DFT results

[HSE06 hybrid DFT] Co₄Ni₄AsP₃ (I4mm): V/N = 11 Å³/atom
[r2SCAN meta-GGA] Ca2TiSnO6 (Fm-3m): V/N = 12 Å³/atom
[HSE06 hybrid DFT] δ-Pd2Al3 (P-3m1): V/N = 16 Å³/atom
[HSE06 hybrid DFT] YSc₂GaN₄ (Pmmm): V/N = 12 Å³/atom
[vdW-DF3-opt2] TaZn₃ (P4/mmm): V/N = 15 Å³/atom
[HSE06 hybrid DFT] Ni₃Ag (C2/m) (remark: doubtful: the cell isn't fully relaxed): V/N = 13 Å³/atom
[MACE-MPA-0 (machine-learned potential)] PbMgSnS₃ (P3m1): V/N = 23 Å³/atom
[DFT (PBEsol)] TiFe₅ (F-43m), 5 GPa: V/N = 12 Å³/atom
[r2SCAN meta-GGA] Mg₂GaPN₄ (Pmn2₁), under biaxial strain of +1.6% in the (001) plane: V/N = 11 Å³/atom
[MACE-MPA-0+D3(BJ) (machine-learned potential)] H (I4/mmm), at 1 GPa: V/N = 10 Å³/atom
[DFT-LDA] Li₂O (P4₂/mnm): V/N = 9 Å³/atom; vs lab value: Li2O (Fm-3m): volume 8.18 Å³/atom (diffraction)
[optB88-vdW] NbCu₃ (I4/mmm): V/N = 14 Å³/atom